We ran r2SCAN+rVV10 on SiB3N3H4 [Cm] and found that its calculated E_g is 5.0 eV.
When Cs2PtHgCd [Immm] is calculated with r2SCAN meta-GGA, the ΔE vs. competing phases is 40 meV per atom and the electronic density of states at the Fermi level N(E_F) is 0.39 per eV per atom.
We ran phonons alone in PBEsol, at 300 K on Zr3N [P6322] and found that its electronic mean free path ℓ at T = 300 K is 6.0 nm.
When CsRuIrAs2 [I-4m2] is calculated with DFT (PBEsol), the electrical resistivity at 300 K is 25 μΩ·cm.
We ran HSE06 hybrid DFT on Ag2CaGeS4 [I222] and found that its calculated E_g is 1.2 eV.
We ran r2SCAN meta-GGA on In2Ga4O9 [C2/m] and found that its ΔH_f is -2.0 eV per atom.
We ran r2SCAN meta-GGA on K2LiNbO4 [P21] and found that its calculated E_g is 5.1 eV.
When NaN [Immm] is calculated with r2SCAN meta-GGA, the ΔH_f is -0.1 eV per atom.
We ran r2SCAN meta-GGA on TaWAl6 [P4/mmm] (wavelength: 633, thickness: 10) and found that its chroma C* is 5, its total solar absorptance of a smooth, flat surface is 51 %, its light transmittance τ_v for a 10-nm-thick layer is 18 % and its hyperbolic window width ΔE is 0.00 eV.
We ran r2SCAN meta-GGA on Y3Be2Si4 [P-62m] and found that its average volume per atom is 18 Å3/atom.
When K10Na9Cl19 [C2/m] is calculated with r2SCAN+rVV10, the net magnetization is 0.0 μ_B/atom.
When Pa2PbC [P63/mmc] is calculated with DFT (PBEsol), the resistivity anisotropy ρ_max/ρ_min is 1.78 and the minimum eigenvalue of the electron-phonon resistivity tensor ρ_e-ph at 300 K is 17.47 μΩ·cm.
We ran r2SCAN meta-GGA on Be2AuInTe4 [I-4] and found that its ΔH_f is -0.4 eV per atom.
We ran r2SCAN+rVV10 on KSn4(PO4)3 [F-43c] and found that its average volume per atom is 16 Å3/atom. When KSn4(PO4)3 (R3c) is measured, the volume is 16.74 Å³/atom (293 K, diffraction).
We ran r2SCAN meta-GGA on MgHfZr [P4/nmm] and found that its shear elastic modulus is 38.2 GPa and its E-modulus is 97.4 GPa.
We ran r2SCAN meta-GGA on BaRhIrP2 [P3121] and found that its net magnetization is 0.0 μ_B/atom.
When InCl3 [P63/mcm] is calculated with HSE06 hybrid DFT, the calculated smallest direct band-gap energy E_g,dir is 4.77 eV.
We ran r2SCAN meta-GGA on RbLuO2 [R-3m] and found that its m*_DOS,e is 1.28 m_0, its effective electron mass m_n* in the direction of lowest mass is 0.52 m_0, its effective electron mass m_n* in the direction of largest mass is 0.66 m_0, its interband spacing to the next-higher band at the electron band edge is 2.84 eV, its hole density-of-states effective mass is 3.88 m_0 and its m_h* along the lightest direction is 1.32 m_0.
When Cs9Mo6Re5O40 [P1] (without spin polarization) is calculated with r2SCAN meta-GGA, the ΔH_f is -2.1 eV per atom.
When C15 ScCo2 is calculated with r2SCAN+rVV10, the net magnetization is 0.7 μ_B/atom.
When Zn(OH)2 [P-3m1] is calculated with r2SCAN meta-GGA, the net magnetization is 0.0 μ_B/atom.
We ran r2SCAN meta-GGA on ZnTi2SnO6 [P-3] and found that its average volume per atom is 13 Å3/atom.
We ran r2SCAN, from the Fermi surface on WAl5 [P6322] and found that its ⟨ħω_p⟩ is 4.07 eV.
When SnClF [P21/m] (window: 120 400) is calculated with perturbation theory for the Raman spectrum (r2SCAN, on rev-vdW-DF2's modes), the Raman scattering efficiency of the strongest peak in the 120–400 cm⁻¹ range is 1611.0 10⁻⁹ per cm and steradian, the combined scattering efficiency of all Raman peaks from 120 to 400 cm⁻¹ (longitudinal optical phonons omitted) is 1842.1 10⁻⁹ per cm and steradian and the area of the strongest Raman peak at 120–400 cm⁻¹ normalized to the total area above 50 cm⁻¹ (LO phonons omitted) is 72 %.